Calculated properties

compound & symmetry & system & method & result & lab value \\
\hline
magnesium oxide & Fm-3m & +2.4% (110) biaxial strain & DFT-LDA & atomic volume 9.4 Å^3/atom & unstrained MgO (Fm-3m): volume = 9.33 Å³/atom (diffraction) \\
BaCuF$_4$ & P4/mbm & - & WC & atomic volume 16.2 Å^3/atom & BaCuF4 (Cmc21): volume = 14.46 Å³/atom (diffraction) \\
KIrS2 & R-3m & - & r2SCAN+D3(BJ)-ATM & lowest zone-center optical phonon frequency (negative if imaginary) 114.9 cm⁻¹; mean clamped-ion dielectric constant 7.868; directionally averaged long-wavelength refractive index 2.805 & - \\
Sn$_2$PbSi$_5$ & Cmm2 & - & PET-OMAD-S (machine-learned potential) & shear modulus (VRH average) 27.05 GPa; aggregate Young's modulus Y (VRH) 70.71 GPa; polycrystalline Poisson's ratio ν (Hill average) 0.307; polycrystalline longitudinal elastic wave velocity v$_l$ 4.506 km s⁻¹; polycrystalline shear wave velocity 2.379 km s⁻¹; Debye characteristic temperature from elastic data 269.3 K & - \\